DFT results

compound  space group  system  lab value  functional  remark  result
SrCa<sub>6</sub>Zn<sub>8</sub>OsC<sub>16</sub>O<sub>48</sub>  R-3  -  -  r2SCAN  -  compression modulus 107 GPa
SrCu2SiS4  I-42m  -  -  r2SCAN+rVV10  -  magnetic moment 0.0 μB/atom
BiCa<sub>4</sub>Sr<sub>12</sub>As<sub>3</sub>Te<sub>10</sub>  Pm  -  -  r2SCAN+rVV10  -  mass density 4.56 g cm⁻³; ΔE vs. competing phases 13 meV/atom; energy of cohesion 4.09 eV/atom
PbTb2I2  P-3m1  -  -  r2SCAN+rVV10  -  G 14 GPa; modulus of elasticity 36 GPa
CsAg2VSeS3  P1  -  -  r2SCAN+rVV10  -  G 11 GPa; modulus of elasticity 29 GPa
Hf<sub>3</sub>C<sub>2</sub>Sb<sub>2</sub>  P-3m1  -  -  r2SCAN  -  calculated bandgap 0.0 eV
Cs2CrO4  Pnma  -  volume 20.71 Å³/atom (diffraction)  r2SCAN+U  -  mean atomic volume 21 A^3/atom
Ba2Ge3Si  Pnma  -  -  HSE06  -  calculated minimum direct band gap 1.22 eV
W<sub>12</sub>RuMg<sub>11</sub>O<sub>48</sub>  P2  -  -  r2SCANh  -  calculated band gap in the presence of spin-orbit coupling 1.76 eV
RuSn<sub>16</sub>Zr<sub>6</sub>InO<sub>48</sub>  P-31m  -  -  HSE06  -  calculated bandgap 2.4 eV
Lu2NiSn6  Cmmm  interstitial H  -  r2SCAN  -  change in total cell magnetisation on addition of one hydrogen atom 0.00 μ_B
orthorhombic perovskite SZO  Pnma  -  -  r2SCAN  -  ionisation energy of a hydrogen-like donor 12.83 meV; a<sub>B</sub>* of a hydrogen-like donor 15.6 Å; static permittivity ε<sub>s</sub> in the screened Coulomb potential of a point charge 35.6
In<sub>2</sub>Ba<sub>3</sub>N<sub>4</sub>  C2/c  silver in an interstitial position (Ag<sub>i</sub>)  -  r2SCAN  may include the filling of a band  Ag binding energy (one added atom) -2.95 eV
ScSbS<sub>3</sub>  Pnma  -  -  r2SCAN  -  mean atomic volume 24 A^3/atom
(010) GaAuS<sub>2</sub> surface  Ibam  -  -  r2SCAN+rVV10  -  ionization potential (semilocal DFT) 4.98 eV; electron affinity (semilocal DFT) 4.22 eV
Al₂BiSb  I-42d  -  -  a fit to the RPA's screening (on r2SCAN's bands)  -  screening parameter μ 1.11 Å⁻¹